First-principles data

Q: What does r2SCAN+rVV10 give for (NH4)2BeF4 [Pnma]?
A: The calculated band gap is 7.51 eV.

Task: estimate the HSE06 result for PbVO2(PO4) [P21/c].
Answer: calculated band gap 3.65 eV

Q: What does HSE06 give for dysprosium gallium sulfide (Dy3GaS6) [Cmc21, no. 36] (remark: 4f levels left out)?
A: The calculated band gap is 3.03 eV.
As measured, it has a band gap of 2.8 eV (powder, optical absorption edge).

Task: estimate the r2SCAN result for NiPtZn3 intermetallic [C2/c, no. 15].
Answer: calculated band gap 0.00 eV

Q: What does r2SCAN give for Pr4N2Se3 [C2/c, no. 15] (remark: 4f levels left out)?
A: The calculated band gap is 1.66 eV.

Task: estimate the HSE06 result for CsPdP2O7 [C2, no. 5].
Answer: calculated band gap 2.41 eV

Task: estimate the r2SCAN result for Y3PdPt2In3 intermetallic [P-62m, no. 189].
Answer: calculated band gap 0.00 eV

Q: What does r2SCAN+rVV10 give for Cd4AsTe2I [I-42m, no. 121]?
A: The calculated band gap is 1.11 eV.

Q: What does HSE06 give for rubidium palladium uranium sulfide (Rb2Pd3US6) [Fmmm, no. 69]?
A: The calculated band gap is 1.69 eV.

Task: estimate the HSE06 result for Pb2MoO5 [C2/m].
Answer: calculated band gap 3.78 eV
Experimentally, it has a band gap of 4.25 eV (single crystal, optical absorption edge).

Q: What does HSE06 give for strontium magnesium tin nitride (SrMg3SnN4) [I41/a, no. 88]?
A: The calculated band gap is 2.58 eV.

Task: estimate the HSE06 result for zinc indium fluoride (ZnInF5) [C2/c, no. 15].
Answer: calculated band gap 5.55 eV

Q: What does r2SCAN give for Sr2Rh3Sn5 intermetallic [Ibam, no. 72]?
A: The calculated band gap is 0.00 eV.

Q: What does HSE06 give for low-temperature NaTiSi2O6 pyroxene?
A: The calculated band gap is 2.99 eV.

Task: estimate the r2SCAN+rVV10 result for Ba2AsN2 [C2/m, no. 12].
Answer: calculated band gap 0.31 eV

Task: estimate the r2SCAN result for YMgCo intermetallic [P-62m, no. 189].
Answer: calculated band gap 0.00 eV

Q: What does HSE06 give for CaEu3V4O12 [Pm]?
A: The calculated band gap is 0.00 eV.

Q: What does r2SCAN give for Ca2LaSiN [P4/mmm]?
A: The calculated band gap is 0.00 eV.

Q: What does HSE06 give for K3(S2O7)(HSO4) [P21/c, no. 14]?
A: The calculated band gap is 7.33 eV.

Task: estimate the HSE06 result for BaPb2O2S [P21/m, no. 11].
Answer: calculated band gap 3.03 eV

Q: What does HSE06 give for calcium gallium germanide (CaGaGe3) [P21/m, no. 11]?
A: The calculated band gap is 0.00 eV.

Task: estimate the r2SCAN result for CaRh2Al9 [P6/mmm].
Answer: calculated band gap 0.00 eV

Task: estimate the HSE06 result for lanthanum cobalt oxide (La4Co3O9) [Pnma, no. 62].
Answer: calculated band gap 3.28 eV

Q: What does r2SCAN give for LaNiSi [P63/mmc]?
A: The calculated band gap is 0.00 eV.
When LaNiSi (I41md) is measured, the band gap is 0 eV (a metal, no gap).